orthorhombic tin(II) sulfide (SnS) (space group Pnma) / GGA-PBEsol / lattice parameter along the a axis: 11.11 Å / b-axis lattice constant: 3.979 Å / c-axis length: 4.229 Å / ρ: 5.360 g/cm³ / ⟨dNN⟩: 2.625 Å / shortest nearest-neighbor distance: 2.625 Å [expt.: a = 11.2, b = 3.987, c = 4.334 Å (diffraction, on the paper's own axes), density 5.19 g/cm³ (GeS type, X-ray density, X-ray diffraction)]
tetragonal tin(IV) nitride (Sn3N4) (space group I41/amd), aluminum atom occupying a tin lattice site (4-fold site), sublattice concentration 1/12 / GGA-PBE / lattice parameter along the a axis: 6.411 Å / c-axis length: 9.095 Å / average distance from the dopant site to its 4 nearest neighbors: 1.996 Å / atomic volume change ΔΩ/Ω0: -2.081 %
rock-salt scandium mononitride, aluminum atom occupying a scandium lattice site, sublattice concentration 1/16 / GGA-PBE / lattice parameter along the a axis: 4.490 Å / average distance from the dopant site to its 6 nearest neighbors: 2.189 Å / atomic volume change ΔΩ/Ω0: -1.367 %
rhombohedral ordered Hf0.25Zr0.75N (space group R-3m), tungsten atom occupying a zirconium lattice site (site 2 of 2), sublattice concentration 1/12 / GGA-PBEsol / lattice parameter along the a axis: 3.195 Å / c-axis length: 31.35 Å / average distance from the dopant site to its 6 nearest neighbors: 2.234 Å / atomic volume change ΔΩ/Ω0: -1.176 %
tetragonal scandium niobate (ScNbO4) (space group I-4m2) / GGA-PBEsol / lattice parameter along the a axis: 3.925 Å / c-axis length: 10.16 Å / ρ: 4.283 g/cm³ / ⟨dNN⟩: 1.986 Å / average bond length from Nb to its 6 closest atoms: 1.981 Å
stannite Cu2CdGeSe4 (space group I-42m) / GGA-PBEsol / lattice parameter along the a axis: 5.745 Å / c-axis length: 11.01 Å [expt.: a = 5.748, c = 11.053 Å (tetragonal stannite, diffraction)]
HfZrTi2N4 (space group I-4m2) / r²SCAN / lattice parameter along the a axis: 4.423 Å / c-axis length: 8.806 Å
tetragonal In6AlP7 (space group I-4m2) / LDA / lattice parameter along the a axis: 4.087 Å / c-axis length: 40.36 Å
copper (Cu) / GGA-PBEsol / lattice parameter along the a axis: 3.567 Å / ⟨dNN⟩: 2.522 Å / average bond length from Cu to its 12 closest atoms: 2.522 Å [expt.: a = 3.61 Å (fcc, 298 K)]
tetragonal Ba2YCu3O8 (space group P4/mmm), lanthanum atom occupying a barium lattice site, sublattice concentration 1/4 / GGA-PBE / lattice parameter along the a axis: 3.898 Å / c-axis length: 11.58 Å / average distance from the dopant site to its 8 nearest neighbors: 2.625 Å / atomic volume change ΔΩ/Ω0: -1.052 %
In2Ga2As3Sb (space group R3m), Sn substituting for In (next to 4 As), 1 in 8 / GGA-PBEsol / lattice parameter along the a axis: 4.253 Å / c-axis length: 41.62 Å / average distance from the dopant site to its 4 nearest neighbors: 2.650 Å / atomic volume change ΔΩ/Ω0: 0.865 %
tetragonal ordered Hf0.5Zr0.5C (space group P4/mmm) / GGA-PBE / lattice parameter along the a axis: 3.309 Å / c-axis length: 4.679 Å / ρ: 9.519 g/cm³ / ⟨dNN⟩: 2.339 Å / shortest nearest-neighbor distance: 2.339 Å
trigonal In2GaN3 (space group P3m1), lead atom occupying an indium lattice site (site 4 of 4), sublattice concentration 1/12 / GGA-PBEsol / lattice parameter along the a axis: 3.424 Å / c-axis length: 16.86 Å / average distance from the dopant site to its 4 nearest neighbors: 2.194 Å / atomic volume change ΔΩ/Ω0: 1.126 %
orthorhombic TaW3Mo (space group Fmm2) / r²SCAN / lattice parameter along the a axis: 3.185 Å / b-axis lattice constant: 4.524 Å / c-axis length: 22.49 Å / ρ: 16.98 g/cm³ / ⟨dNN⟩: 2.734 Å / shortest nearest-neighbor distance: 2.721 Å
monoclinic ZrMo3Te8 (space group Pm), iron atom occupying a molybdenum lattice site (site 2 of 3), sublattice concentration 1/6 / rVV10 / lattice parameter along the a axis: 6.617 Å / b-axis lattice constant: 3.640 Å / c-axis length: 13.57 Å / average distance from the dopant site to its 8 nearest neighbors: 2.828 Å / atomic volume change ΔΩ/Ω0: -0.124 %
tetragonal Th2N2Se (space group I4/mmm) / r²SCAN / lattice parameter along the a axis: 4.020 Å / c-axis length: 12.75 Å
trigonal TiWN (space group P3m1) / GGA-PBE / lattice parameter along the a axis: 3.006 Å / c-axis length: 4.707 Å
wurtzite cadmium telluride (space group P63mc), arsenic atom occupying a tellurium lattice site, sublattice concentration 1/18 / GGA-PBE / lattice parameter along the a axis: 4.651 Å / c-axis length: 7.639 Å / average distance from the dopant site to its 4 nearest neighbors: 2.625 Å / atomic volume change ΔΩ/Ω0: -1.339 %
TiCo2Be (space group Fm-3m) / GGA-PBE / lattice parameter along the a axis: 5.582 Å
hexagonal boron nitride (BN) (space group P-6m2) / rev-vdW-DF2 / lattice parameter along the a axis: 2.512 Å / c-axis length: 6.521 Å / ρ: 2.312 g/cm³ / ⟨dNN⟩: 1.450 Å / average interlayer spacing: 3.261 Å [expt.: a = 2.504, c = 6.674 Å (α-BN, graphite type); BN (zincblende, F-43m): density 3.49 g/cm³ (ceramic, sintered compact)]
Hf3TiC2N2 (space group P4mm) / GGA-PBE / lattice parameter along the a axis: 3.218 Å / c-axis length: 9.056 Å
orthorhombic NbWCN (space group Pmma), molybdenum atom occupying a tungsten lattice site, doped with 12.5% molybdenum / r²SCAN / lattice parameter along the a axis: 5.540 Å / b-axis lattice constant: 2.964 Å / c-axis length: 5.125 Å / average distance from the dopant site to its 6 nearest neighbors: 2.218 Å / atomic volume change ΔΩ/Ω0: -0.029 %
orthorhombic V5B2Si (space group Fmmm), carbon atom occupying a boron lattice site, sublattice concentration 1/8 / r²SCAN / lattice parameter along the a axis: 8.120 Å / b-axis lattice constant: 8.122 Å / c-axis length: 10.69 Å / mean separation between the doped site and its nearest neighbour (NN): 1.879 Å / atomic volume change ΔΩ/Ω0: -0.738 %
rock-salt titanium monocarbide (space group Fm-3m) / r²SCAN / lattice parameter along the a axis: 4.333 Å / ρ: 4.889 g/cm³ / ⟨dNN⟩: 2.166 Å / shortest nearest-neighbor distance: 2.166 Å [expt.: a = 4.318 Å (298 K), density 4.92 g/cm³ (cubic, theoretical)]
α-tungsten monoboride / LDA / lattice parameter along the a axis: 3.101 Å / c-axis length: 16.78 Å [expt.: a = 3.115, c = 16.93 Å (α, MoB type)]
Mg6Cu16Si7-type Hf6Ni16Ge7, indium atom occupying a germanium lattice site (site 2 of 2), sublattice concentration 1/7 / GGA-PBEsol / lattice parameter along the a axis: 11.54 Å / average distance from the dopant site to its 8 nearest neighbors: 2.474 Å / atomic volume change ΔΩ/Ω0: 2.058 %
tetragonal Fe2CuNi (space group P4/mmm) / GGA-PBE / lattice parameter along the a axis: 2.531 Å / c-axis length: 7.325 Å / ρ: 8.278 g/cm³ / ⟨dNN⟩: 2.523 Å / shortest nearest-neighbor distance: 2.520 Å
monoclinic WMo2AlN4 (space group Cm) / GGA-PBE / lattice parameter along the a axis: 12.32 Å / b-axis lattice constant: 3.087 Å / c-axis length: 5.850 Å / ρ: 7.607 g/cm³ / ⟨dNN⟩: 1.940 Å / lattice angle β of the conventional cell: 115.8 °
pyrochlore Y2Mn2O7 / GGA-PBEsol / lattice parameter along the a axis: 9.856 Å [expt.: a = 9.901 Å (powder)]
InGaPAs (space group R3m), Mg substituting for In, 1 in 7 / GGA-PBE / lattice parameter along the a axis: 4.122 Å / c-axis length: 20.36 Å / average distance from the dopant site to its 4 nearest neighbors: 2.540 Å / atomic volume change ΔΩ/Ω0: -0.535 %
Pt3Li2 (space group C2/m) / GGA-PBEsol / lattice parameter along the a axis: 4.650 Å / b-axis lattice constant: 2.690 Å / c-axis length: 11.16 Å / ρ: 14.40 g/cm³ / ⟨dNN⟩: 2.607 Å / average bond length from Li to its 12 closest atoms: 2.660 Å
triclinic Ga7P4Sb3 (space group P1), tin atom occupying an antimony lattice site (site 3 of 3), sublattice concentration 1/6 / GGA-PBE / lattice parameter along the a axis: 4.022 Å / b-axis lattice constant: 7.144 Å / c-axis length: 12.42 Å / average distance from the dopant site to its 4 nearest neighbors: 2.622 Å / atomic volume change ΔΩ/Ω0: -0.246 %